S₄Se₆Sn₄Ti [P3m1], +2.25% biaxial strain in the (0001) plane | r2SCAN+D3(BJ) | theoretical band gap 0.5 eV
As₆Ga₄In₃N [Cm] | PET-OMat-S (machine-learned potential) | elastic Debye temperature 289.7 K
CsInI2 [R-3m] | HSE06 hybrid DFT | theoretical smallest direct gap 3.414 eV
ordered Ge₀.₁Sn₀.₉ [R3m] | DFT (PBEsol) | volume 34 Å³/atom
Al₂As₅B₂Sb [R3m] | MACE-MPA-0 (machine-learned potential) (remark: without LO-TO splitting) | top optical phonon 432 cm-1
SnGeO4 [I41md] | r2SCAN+D3(BJ) (remark: doubtful: it includes the strain energy of another functional's geometry) | energy of mixing from GeO2 and SnO2 in the P42/mnm structure 49.75 meV/atom
Nb₂Pd [Fmmm], +1% biaxial strain in the (100) plane, other dimensions held | HSE06 hybrid DFT (remark: doubtful: differences from other cells or methods may come from unequal k-meshes, smearings or other settings; without LO-TO splitting) | top optical phonon 224 cm-1
Ba₂ErO₆P [Fm3̄m] | LDA+U | net moment 0.3 μB/atom
KGaGeSeS3 [P1] | r2SCAN meta-GGA | mean electron mass 0.50 m_e
full-Heusler AlFe₂Nb, +2% biaxial strain in the (110) plane | DFT (PBEsol) (remark: without LO-TO splitting) | top optical phonon 349 cm-1
CdPb₃S₄ [Pm3̄m] | BLYP | elastic Debye temperature 223.5 K
Bi₂CaO₆ [P3̄1m], -1% biaxial strain in the (0001) plane | HSE06 hybrid DFT (remark: without LO-TO splitting) | top optical phonon 606 cm-1
Ra2Be4AsP3 [Amm2] | PET-MAD-S 1.6 (machine-learned potential) | energy of formation -0.8 eV/atom
GaInS₂SeTeZn [P1] | WC | mean electron mass 0.15 m_e
LaPdZn2Si [I4mm] | MACE-MPA-0 (machine-learned potential) | shear modulus (Hill average) 29.69 GPa | Young's modulus (Hill average) 79.17 GPa | elastic constant C11 115.8 GPa | elastic constant C12 47.99 GPa | elastic constant C13 69.43 GPa | elastic constant C33 108.8 GPa
SrZnGa [P63/mmc] | r2SCAN meta-GGA | resistivity times mean free path, ρλ (along c) 10.11 10⁻¹⁶ Ω m²
BiCuSe₂ [R3m] | PET-OMat-S (machine-learned potential) | elastic constant C11 71.33 GPa | elastic constant C12 33.02 GPa | elastic constant C13 2.37 GPa | elastic constant C33 5.42 GPa | elastic constant C44 -0.12 GPa
ordered Mg₀.₇₅Cd₀.₂₅Se [P4̄m2] | PBE0-1/3 | volume 27 Å³/atom
ordered Sn₀.₇₅Ge₀.₂₅ [C2/m] | PET-MAD-S 1.6 (machine-learned potential) | volume 32 Å³/atom
rutile O₂Sn, -1.5% uniaxial strain along [110] | r2SCAN meta-GGA | lowest optical phonon at the zone centre (negative if imaginary) 108.8 cm⁻¹ | mean lattice thermal conductivity at 300 K 45.29 W/(m K) | lattice thermal conductivity across the c axis at 300 K 39.16 W/(m K) | lattice thermal conductivity along the c axis at 300 K 57.55 W/(m K) | mean lattice thermal conductivity at 300 K with a single isotope of each element 47.83 W/(m K); vs experiment: unstrained O2Sn (P42/mnm): thermal conductivity 0.302 W/(cm K) (ceramic, 310.5 K, 98 wt% O2Sn, bulk density 6.56 g/cm3), thermal conductivity 98 W/(m K) (along c, 300 K); unstrained O2Sn (rutile, P42/mnm): thermal conductivity 55 W/(m K) (in the basal plane)
Ni₆SnTa [P4/mmm], +1% biaxial strain in the (110) plane | EV93 | density of states within about 0.2 eV of the Fermi level 0.588 states/eV per atom
FePt3 [I4/mmm] | HSE06 hybrid DFT | density of states within about 0.2 eV of the Fermi level 0.575 states/eV per atom | spin polarisation near the Fermi level -36.01 % | largest spin moment on one atom 3.733 μB; vs experiment: FePt3 (Pm-3m): ordered moment 3.3 μB (for Fe, neutron diffraction)
Au₂ScSn [P4/mmm] | r2SCAN meta-GGA | resistivity times mean free path, ρλ (in the basal plane) 13.23 10⁻¹⁶ Ω m² | resistivity times mean free path, ρλ (along c) 6.398 10⁻¹⁶ Ω m²
AgF₆Ti [P1̄], +1.5% biaxial strain in the (001) plane | HSE06 hybrid DFT | lowest optical phonon at the zone centre (negative if imaginary) 45.72 cm⁻¹
WTi3 [Cmmm] | DFT (PBEsol) | lowest optical phonon at the zone centre (negative if imaginary) -95.35 cm⁻¹
CdSTe₃Zn₃ [Amm2] | LDA+U | theoretical band gap 0.9 eV
ordered BeS₀.₅Te₀.₅ [I4̄2d], +3.6% biaxial strain in the (001) plane, other dimensions held | PET-OMat-S (machine-learned potential) | energy relative to the unstrained cell 22.17 meV/atom | mean in-plane stress, positive in tension 5.052 GPa
Ba2TiSnO6 [C2/m], on the lattice of Ba2PbSnO6 | r2SCAN meta-GGA (remark: without LO-TO splitting) | top optical phonon 626 cm-1
ordered In₀.₇₅Al₀.₂₅P [R3m], on the lattice of In3AlAs4 | HSE06 hybrid DFT (remark: without LO-TO splitting) | top optical phonon 395 cm-1
ordered Ge₀.₃Si₀.₇ [R3m], +1.5% biaxial strain in the (0001) plane, other dimensions held | Tersoff (force field) | lowest optical phonon at the zone centre (negative if imaginary) 69.61 cm⁻¹
S₃SiZn [R3̄] | r2SCAN+D3(BJ)-ATM | volume 18 Å³/atom
CsAlS2 [C2/c], +2.4% uniaxial strain along [010] | r2SCAN meta-GGA | volume 32 Å³/atom